Calculated properties

Calculations on the Sc2GaSi2 (110) surface (space group P4/mbm, tetragonal) with r²SCAN yield a specific surface energy of 1.18 J/m^2.
As measured, Fe2Mo3O12 (P21/c) has a formation enthalpy of -702 kcal/mol, or -1.79 eV/atom (298 K). Calculations on ferric molybdate (Fe2Mo3O12) (space group P-1, triclinic) with r²SCAN+U+rVV10 yield a heat of formation of -1.80 eV atom⁻¹.
Calculations on Ca7Cu8ZnO16 (space group P-4m2, tetragonal) with HSE06 yield a calculated density of 4.92 g/cm³.
With r²SCAN, we obtain for the (001) surface of Co5Au2Al6 (space group I4/mmm) (slab: large) a meta-GGA (r2SCAN) adsorption energy for *O of 2.06 eV.
With PBEsol, we obtain for BaHfTi2N4 (space group P4/nmm, tetragonal) a calculated density of 7.15 g/cm³, an energy relative to competing phases of 125 meV/atom and a density of states at the Fermi level of 0.39 per eV per atom.
With r²SCAN, we obtain for LiCoV4O8 (space group R-3m, rhombohedral) a cell volume per atom of 10.2 Å³ per atom.
Calculations on KNi2TiO3(AsO4) (space group R-3, rhombohedral) with r²SCAN+U yield a calculated density of 4.21 g/cm³ and an energy relative to competing phases of 4 meV/atom.
With r²SCAN+rVV10, we obtain for barium zinc tungstate (Ba2ZnWO6) (space group R-3m, rhombohedral) a heat of formation of -2.75 eV atom⁻¹.
Calculations on the Co2Rh (116) surface (space group I4/mmm, tetragonal) with r²SCAN yield a specific surface energy of 2.60 J/m^2.
Experiment gives Li2MoO4 (R-3) a volume of 13.49 Å³/atom (150 K, diffraction). Calculations on Li2MoO4 (space group Fd-3m) with r²SCAN+U yield a cell volume per atom of 10.6 Å³ per atom.
With r²SCAN+rVV10, we obtain for Si4O5(BO3)2 (space group P1, triclinic) a shear modulus G of 21 GPa and a Young's modulus (Y) of 52 GPa.
Calculations on the Li4MgGa2SnO8 (100) surface (space group P43, tetragonal) with r²SCAN yield a specific surface energy of 0.90 J/m^2.
Calculations on KBi2 (space group Cmcm, orthorhombic) with r²SCAN+rVV10 yield a calculated density of 6.73 g/cm³, an energy relative to competing phases of 131 meV/atom, an energy of cohesion of 2.23 eV atom⁻¹ and a density of states at the Fermi level of 0.44 per eV per atom.
Calculations on Pd6AsS (space group P21/c, monoclinic) with HSE06 yield a calculated density of 9.93 g/cm³ and an energy relative to competing phases of 17 meV/atom.
Calculations on InTi8Sn7F48 (space group P4/mmm, tetragonal) with r²SCAN yield a calculated band gap of 1.32 eV.
With r²SCAN+rVV10, we obtain for MgTiSnO2(AsO4)2 (space group P-1, triclinic) a net magnetization of 0.00 μB per atom.
With r²SCAN, we obtain for Na2InCr2S6 (space group C2/m, monoclinic) a shear modulus G of 21 GPa and a Young's modulus (Y) of 54 GPa.
Calculations on NaC6Sb3 (space group P-3m1) with r²SCAN yield a cell volume per atom of 17.5 Å³ per atom.
With r²SCAN+U+rVV10, we obtain for copper(I) perrhenate (CuReO4) (space group P21/c, monoclinic) a cell volume per atom of 11.6 Å³ per atom.
With r²SCAN, we obtain for La3SbN (space group Pm-3m, cubic) a bulk modulus B of 78 GPa.
Calculations on MoBe12 (space group I4/mmm, tetragonal) with r²SCAN yield a net magnetization of 0.00 μB per atom.
Calculations on HfBe2C2 (space group P-3m1, trigonal) with HSE06 yield a calculated density of 8.01 g/cm³ and an energy relative to competing phases of 57 meV/atom.
Calculations on BaLaY4O8 (space group Pmn21, orthorhombic) with r²SCAN yield a heat of formation of -3.57 eV atom⁻¹.
With r²SCAN, we obtain for the Gd4PdGa12 (211) surface (space group Im-3m, cubic) a specific surface energy of 1.20 J/m^2.